Computed values

Q: What does PBE give for a 2D slab of Hf2SSe2Te (-1.6% biaxial strain in its plane) (remark: doubtful)?
A: The work function Φ is 4.9 eV.

Q: What does r2SCANh give for rhombohedral Y3ScO6 in R3?
A: The theoretical smallest valence-to-conduction band gap at the same k-point is 6.106 eV.

Task: estimate the PBEsol result for NbVO5 in Cm.
Answer: reciprocal of the direction-averaged inverse hole effective mass 2.093 m_0

Task: estimate the PBE result for orthorhombic KBiHf2O6 in Amm2.
Answer: length of lattice vector a 8.303 Å, b-axis lattice constant 5.812 Å, unit cell dimension c 5.969 Å, ρ_calc 8.083 g cm⁻³, mean nearest-neighbour distance 2.146 Å and shortest Bi–neighbor distance in the first coordination shell 2.182 Å

Task: estimate the PW91 result for trigonal V6BiN2 in P312.
Answer: density of states N(E) averaged over approximately EF ± 0.2 eV 0.960 states/eV per atom

Task: estimate the PBE result for hexagonal gallium phosphide (+1% uniaxial strain along [1-100]).
Answer: theoretical smallest valence-to-conduction band gap at the same k-point 1.356 eV
Measurements on GaP (P63mc) find a band gap of 2.19 eV (nanostructure, film, 10 K, photoluminescence excitation).

Task: estimate the LDA result for orthorhombic In3BN4 in Cmc2_1.
Answer: reciprocal of the direction-averaged inverse hole effective mass 1.165 m_0

Task: estimate the PBEsol result for orthorhombic TiNiGeSi in Pmn2_1.
Answer: density of states N(E) averaged over approximately EF ± 0.2 eV 0.331 states/eV per atom